DFT results

At the HSE06+D3(BJ) level, Zr2TiS2Se4 in P3m1 (-2% biaxial strain in the (0001) plane) (remark: doubtful) shows a calculated minimum vertical band gap of 0.694 eV.
At the MN12-SX level, C₅FeO₅ in C2/c, monoclinic shows a calculated minimum vertical band gap of 4.831 eV.
At the HSE06 level, SrCa5Te6 in C2/m shows a calculated minimum vertical band gap of 3.077 eV and a hole effective mass m_h* harmonically averaged over directions of 0.335 m0.
According to PBEsol, RbAuI₄O₁₂ in C2, monoclinic has a calculated minimum vertical band gap of 2.374 eV. Experiment gives it a band gap of 2.5 eV.
According to HSE06+D3(BJ), CH3F in P21/c has a calculated minimum vertical band gap of 8.995 eV.
According to revPBE0, HRhS₂ in Pmn2₁, orthorhombic has a calculated minimum vertical band gap of 2.345 eV and a median energy of optical excitations of 4.825 eV.
According to PBEsol, Ba₂SbTaO₆ in C2/m, monoclinic has a calculated minimum vertical band gap of 1.617 eV.
At the vdW-DF3-opt2 level, ordered CuGa₀.₅Al₀.₅S₂ in I4̄, tetragonal shows a calculated minimum vertical band gap of 1.161 eV.
According to HSE06, Ca₂CN₂H₂ in P3̄m1, trigonal (in the unit cell of Sr₂CN₂H₂) has a calculated minimum vertical band gap of 4.673 eV, a hole effective mass m_h* harmonically averaged over directions of 1.365 m0, an isotropic shear modulus μ (Hill approximation) of 19.16 GPa, a polycrystalline Young's modulus (Hill) of 45.34 GPa, an elastic constant C11 of 45.78 GPa and an elastic constant C12 of 9.55 GPa.
At the ωB97X level, Cu3AgTiTe4 in I222 (-2.4% biaxial strain in the (001) plane, other dimensions held) shows a calculated minimum vertical band gap of 5.752 eV.
According to HSE12s, K₂SnF₆ in P3̄1m, trigonal has a calculated minimum vertical band gap of 8.463 eV.
At the revM11 level, rock-salt CdS in Fm3̄m, cubic ((111) biaxial strain, ε = +1.2%) shows a calculated minimum vertical band gap of 7.515 eV. Experimentally, unstrained CdS (P63mc) has a band gap of 2.42 eV (bulk).
According to DD-r²SCANH, Fr₃KBr₄ in Cmmm, orthorhombic has a calculated minimum vertical band gap of 6.739 eV.
According to HSE06, BaSb in P6̄m2, hexagonal has a calculated minimum vertical band gap of 1.424 eV.
At the rVV10 level, C₈H₆BrN₃O₂ in P1̄, triclinic ((001) biaxial strain, ε = -1.2%) shows a calculated minimum vertical band gap of 2.886 eV.
At the RS-DDH level, Cs₂InH₄F in P4/mmm, tetragonal shows a calculated minimum vertical band gap of 3.701 eV and a median energy of optical excitations of 10.35 eV.
According to r²SCAN, H₂GaCl₅ in P1, triclinic has a calculated minimum vertical band gap of 5.019 eV.
According to DD-r²SCANH, cadmoselite (CdSe) (+2.4% axial strain along [11̄00] at fixed cross-section) has a calculated minimum vertical band gap of 1.826 eV. When unstrained CdSe (P63mc) is measured, the band gap is 1.7 eV (bulk).
At the GFN1-xTB (tight binding) level, Mo₃S₂Se₄ in P3m1, trigonal (remark: doubtful: it relaxed to a cell whose proportions differ from the given one's by over 8%) shows a calculated minimum vertical band gap of 0.454 eV.
At the BEEF-vdW level, In₂Te₃ in Cmc2₁, orthorhombic (biaxially strained by +1% in the (001) plane, cell otherwise fixed) shows a calculated minimum vertical band gap of 0.269 eV. Experiment gives unstrained In2Te3 (F-43m) a smallest direct gap of 1.14 eV (298 K).
At the HSE06 level, Y₂ScBiS₆ in C2/m, monoclinic shows a calculated minimum vertical band gap of 1.497 eV.
According to rVV10, YGaI₂Cl₂ in P1̄, triclinic ((001) biaxial strain, ε = -1%) has a calculated minimum vertical band gap of 1.657 eV.
According to r²SCAN, hexagonal delafossite ScCuO₂ ([112̄0], [11̄00] shear strain component = +3%) has a calculated minimum vertical band gap of 2.619 eV. In the lab, unstrained ScCuO2 (3-layer polytype, R-3m) shows an optical gap of 3.88 eV (powder, UV-vis absorption spectra).
According to TASK, CsY₂TlTe₄ in P6̄m2, hexagonal (biaxially strained by +2.4% in the (0001) plane, cell otherwise fixed) has a calculated minimum vertical band gap of 3.014 eV.